compound & symmetry & case & method & theoretical band gap [eV] & experiment \\
\hline
Au4Ge & No. 87 & - & HSE06 & 0.0 & - \\
Cu2ZnGaTe4 & No. 82 & uniaxial strain ε = -1% along [100] & HSE06 & 0.0 & - \\
HBr3 & P21/m & - & HSE06+D3(BJ) & 2.0 & - \\
Hf3N2 & No. 167 & - & PBEsol & 0.0 & - \\
Ga3B2As4Sb & Cm & on the lattice of In3B2As4Sb & evGW@r2SCAN & 0.8 & - \\
Ti4W5 & No. 164 & -1% (10-10) biaxial strain & HSE03 & 0.0 & - \\
Al5N2P2As & No. 119 & cell parameters taken from Al5N2P2Sb & PBEsol & 0.0 & - \\
Nb2AlC & No. 194 & cell parameters taken from Zr2AlC & HSE06 & 0.0 & unstrained Nb2AlC (MAX phase, P63/mmc): band gap 0 eV (a metal, no gap) \\
C20H10I8O4 & P-1 & - & DD-PBE0 & 3.6 & - \\
GaCl3 & P-1 & at 2 GPa & r2SCAN+rVV10 & 4.2 & - \\
TaCo3B2 & No. 191 & - & PBEsol+SOC & 0.0 & - \\
NaIn3Sb2Te2 & No. 115 & cell parameters taken from AgIn3Sb2Te2 & evGW@r2SCAN & 1.3 & - \\
Mg4WTe3O16 & C2 & -3% biaxial strain in the (001) plane & RS-DDH & 5.1 & - \\
TaNb2VN4 & No. 25 & - & HSE06 & 0.0 & - \\
CrV2WN4 & No. 187 & uniaxial strain ε = -1.5% along [0001] & SOGGA & 0.0 & - \\
Zr3SiAs & No. 63 & - & HSE06 & 0.0 & - \\
RbYS2 & No. 166 & [11-20], [0001] shear strain component = +3.6% & LDA & 2.0 & RbYS2 (R-3m): optical gap 4.04 eV (at room temperature, from photoluminescence excitation spectra, on an Eu-doped single crystal) \\
HfTi3CN2 & P1 & -0.8% uniaxial strain along [100] & r2SCAN+rVV10 & 0.0 & - \\
alpha-NbPt3 & - & -1% (100) biaxial strain & TM & 0.0 & - \\
Mg2Cd5Se2Te5 & No. 160 & - & B1WC & 1.3 & - \\
Zr4PbC2Se & No. 187 & cell parameters taken from Zr4SnC2Se & vdW-DF3-opt2 & 0.0 & - \\
NaAg2AlCl6 & No. 146 & +1.6% (10-10) biaxial strain & r²SCAN & 3.3 & - \\
Os4IrCoSi2 & No. 115 & cell parameters taken from Mo4IrCoSi2 & HSE06 & 0.0 & - \\
Zr3Se & Cmcm & +4.5% uniaxial strain along [010], other dimensions held & HSE06 & 0.0 & - \\